DFT results

PET-MAD-S 1.6+D3(BJ) (machine-learned potential) predicts that RbCaH2F (space group P4/mmm) has an elastic constant C44 of 21.66 GPa, a Poisson's ratio (Hill average) of 0.182, a longitudinal speed of sound in a polycrystal of 4.969 km/s, a transverse speed of sound in a polycrystal of 3.097 km/s and an elastic Debye temperature of 389.9 K. HISS predicts that Lu2Si2O7 (space group C2/m) has a volume of 12.5 Å³ per atom. Experiment gives it a volume of 12.51 Å³/atom (293 K, diffraction). BEEF-vdW predicts that Zr2AgCu (space group P4mm) has a density of states within about 0.4 eV of the Fermi level of 0.581 states/eV per atom. DFT (r2SCAN) gives CdAl<sub>4</sub>As<sub>4</sub>S (space group R3m, rhombohedral) a volume of 23.3 Å³ per atom. optPBE-vdW gives NbRh3 (space group Pm-3m) a lowest optical phonon at the zone centre (negative if imaginary) of 141.0 cm⁻¹. hybrid DFT (HSE06) predicts that BaSrAg4S4 (space group C2/m) has a formation energy of -1.03 eV per atom. DFT (r2SCAN) predicts that PdCuAsO (space group P4/nmm) has a lowest optical phonon at the zone centre (negative if imaginary) of 30.72 cm⁻¹. PET-OMAD-S (machine-learned potential) gives RhZnSn (space group F-43m, cubic) a bulk modulus of 110 GPa. PET-OMat-S+D3(BJ) (machine-learned potential) predicts that ordered Mg<sub>0.75</sub>Zn<sub>0.25</sub>Te (space group P-43m, cubic) has a volume of 31.8 Å³ per atom. HSE06+D3(BJ) predicts that HfSn2S4Se2 (space group P-3m1) has an electron effective mass of 0.46 electron masses. DFT (r2SCAN) predicts that RbFeO6Cl (space group P312) has a largest spin moment on one atom of 1.685 μB. SG4 predicts that FrGaO<sub>2</sub> (space group I-42d, tetragonal) (ε<sub>biax</sub> = -2.4% in the (001) plane) has a mean electronic relative permittivity of 3.838, a long-wavelength refractive index (mean over directions) of 1.959 and a birefringence (extraordinary less ordinary index) of -0.003. hybrid DFT (HSE06) predicts that CuInSn (space group R-3m) has a density of states within about 0.2 eV of the Fermi level of 0.312 states/eV per atom. DFT-LDA predicts that NbPtSi (space group P4/nmm) has a formation energy of -0.68 eV per atom. PET-OMAD-S (machine-learned potential) predicts that Mg<sub>6</sub>SSe<sub>5</sub> (space group C2/m, monoclinic) has a volume of 19.7 Å³ per atom. HISS predicts that Zr<sub>3</sub>BC<sub>3</sub> (space group P4/mmm, tetragonal) has a calculated band gap of 0.00 eV. DFT (r2SCAN) gives orthorhombic RuB<sub>2</sub> (ε<sub>biax</sub> = -1% in the (100) plane) (remark: without LO-TO splitting) a highest zone-center phonon of 838 cm⁻¹. hybrid DFT (HSE06) predicts that Hf<sub>3</sub>Co<sub>6</sub>Al<sub>2</sub>In (space group Immm, orthorhombic) has a density of states within about 0.4 eV of the Fermi level of 0.440 states/eV per atom, a spin polarisation near the Fermi level of -30.72 % and a largest spin moment on one atom of 1.808 μB. TM predicts that R-Nb<sub>2</sub>O<sub>5</sub> ([010] axis strained by +2%, remaining dimensions unchanged) has an energy relative to the unstrained cell of 4.604 meV/atom and a uniaxial stress, positive in tension of 5.623 GPa. MS2 gives Ru<sub>3</sub>Ir (space group P6<sub>3</sub>/mmc, hexagonal) a formation energy of -0.06 eV per atom. HISS gives HfRuVSi<sub>2</sub> (space group I-4m2, tetragonal) a magnetic moment of 0.37 μB per atom. HSE06+D3(BJ) predicts that Ga6Se5S (space group P3m1) (at 1.5 GPa) (remark: without LO-TO splitting) has a highest zone-center phonon of 346 cm⁻¹. revTPSS predicts that WCrMo (space group Fmm2) (remark: doubtful: it includes the strain energy of another functional's geometry) has an energy of mixing from WCr2 and WMo2 in the I4/mmm structure of 39.44 meV/atom. DFT (PBEsol) predicts that HgAlSBr (space group Cm, monoclinic) has a hole mass (harmonic mean over directions) of 0.799 m_e.